{"formula": "CsBe2BO3F2", "sg": "R32", "case": "substitutional N on the O site, 1 in every 12 substituted", "xc": "r2SCAN+D3(BJ)", "cell spin magnetic moment [Bohr magnetons]": 1, "highest spin magnetic moment among all atomic sites [Bohr magnetons]": 0.425}
{"formula": "Ga3AlP2As2", "sg": "Cm", "xc": "PBEsol+SOC", "calculated lowest direct bandgap [eV]": 0.931}
{"formula": "NiClI", "sg": "R3m", "xc": "optB88-vdW", "volume [Å³ per atom]": 24.7}
{"formula": "LaY5Nb2O14", "sg": "C2/m", "xc": "SevenNet-0+D3(BJ) (machine-learned potential)", "formation energy from the elements [eV/atom]": -3.38}
{"formula": "TiFe", "sg": "Pm-3m", "xc": "LDA", "remark": "doubtful: it includes the strain energy of another functional's geometry", "formation energy from the elements [eV/atom]": -0.43, "measured": "formation enthalpy = -45 kJ/mol (298 K, solution calorimetry in liquid Al)"}
{"formula": "HfCo", "case": "(110) surface slab, about 9 Å thick, with iron in place of the outermost hafnium", "xc": "PBEsol", "remark": "doubtful", "average nearest-neighbor distance [Å]": 2.455, "geometric thickness (center to center of the outermost atoms) [Å]": 6.122, "nearest-neighbour distance from a substitution site to the rest of the slab [Å]": 2.431}
{"formula": "ZrTi2N3", "sg": "P-3m1", "case": "Sn substituting for Zr, 1 in 4", "xc": "MACE-MPA-0 (machine-learned potential)", "substitution energy [eV]": 5.85}
{"formula": "B-type Sc2O3", "sg": "C2/m", "case": "(100) slab, 10.8 Å thick film", "xc": "PBE", "remark": "doubtful: it includes the strain energy of another functional's geometry", "surface energy γ [J/m2]": 1.12}
{"formula": "Y2CN3Br", "sg": "Cmmm", "case": "substitutional S on the N site (next to 4 Y), 1 in every 12 substituted", "xc": "PBE", "lattice constant a [Å]": 9.319, "b lattice parameter [Å]": 13.24, "lattice parameter c [Å]": 3.905, "average distance from the impurity site to the 4 nearest atoms [Å]": 2.566, "ΔV/V (per-atom volumes) [%]": 5.313}
{"formula": "TaInPI", "sg": "P3m1", "xc": "rev-vdW-DF2", "volume [Å³ per atom]": 26.1}
{"formula": "alpha-PbF2", "sg": "Pnma", "case": "(001) surface, 3.8 Å film", "xc": "LDA", "calculated lowest direct bandgap [eV]": 4.623, "measured": "bulk PbF2 (cubic, Fm-3m): band gap = 5.0 eV"}
{"formula": "Hf2ZrS3Se3", "sg": "Cm", "case": "sheet, 1 layer", "xc": "PBE+D3(BJ)", "IP [eV]": 5.77}
{"formula": "CoNiCu", "sg": "Imm2", "case": "(100) surface, 3.7 Å film", "xc": "PBEsol", "surface energy γ [J/m2]": 2.47}
{"formula": "In3Ga2AlN6", "sg": "P3m1", "case": "substitutional Zn on the In site (site 3 of 3), 1 in every 9 substituted", "xc": "LDA", "remark": "doubtful: it includes the strain energy of another functional's geometry", "substitution energy [eV]": 0.81}
{"formula": "CsTl3Sn2Cl12", "sg": "P-4m2", "xc": "r2SCAN", "remark": "doubtful", "directionally averaged hole effective mass (harmonic mean) [m_0]": 1.768}
{"formula": "SnBiSbTe4", "case": "freestanding sheet", "xc": "HSEsol", "calculated band-gap energy [eV]": 0.37}
{"formula": "Sb2SeTe2", "sg": "P2_1/m", "xc": "PBE", "bulk elastic modulus [GPa]": 14, "measured": "Sb2SeTe2 (R-3m): bulk modulus = 44 GPa (powder, high-pressure X-ray diffraction)"}
{"formula": "Pb3Si2C3", "sg": "P3m1", "case": "sheet, 1 layer", "xc": "WC", "remark": "doubtful: it includes the strain energy of another functional's geometry", "formation energy from the elements [eV/atom]": 0.55}
{"formula": "As2Sb2SeTe5", "sg": "Cm", "case": "neutral As vacancy (next to 6 Te), 30-atom host supercell, chemical potentials taken from the elemental phases", "xc": "PBE+D3", "remark": "doubtful: it includes the strain energy of another functional's geometry", "formation enthalpy [eV]": 1.18}
{"formula": "NbTi3C4", "sg": "R-3m", "case": "neutral C vacancy (next to 6 Ti), 32-atom host supercell", "xc": "LDA", "density of electronic states g(E) within roughly 0.4 eV on either side of the Fermi level [states/eV per atom]": 0.278}
{"formula": "ordered Ge0.7Si0.3", "sg": "Cm", "case": "substitutional Al on the Si site (site 2 of 3), 1 in every 9 substituted", "xc": "PBE", "remark": "doubtful", "substitution energy [eV]": 0.27}
{"formula": "Ba3CaTi4O12", "sg": "Im-3m", "xc": "rigid-ion Morse (force field)", "volume [Å³ per atom]": 12.5}
{"formula": "AuIn", "sg": "P4/mmm", "case": "(110) slab, 10.4 Å thick film", "xc": "WC", "remark": "doubtful", "density of electronic states g(E) within roughly 0.2 eV on either side of the Fermi level [states/eV per atom]": 0.295}
{"formula": "AlCu", "sg": "P-6m2", "case": "(11-20) slab, 13.8 Å thick film", "xc": "r2SCAN", "density of electronic states g(E) within roughly 0.2 eV on either side of the Fermi level [states/eV per atom]": 0.233}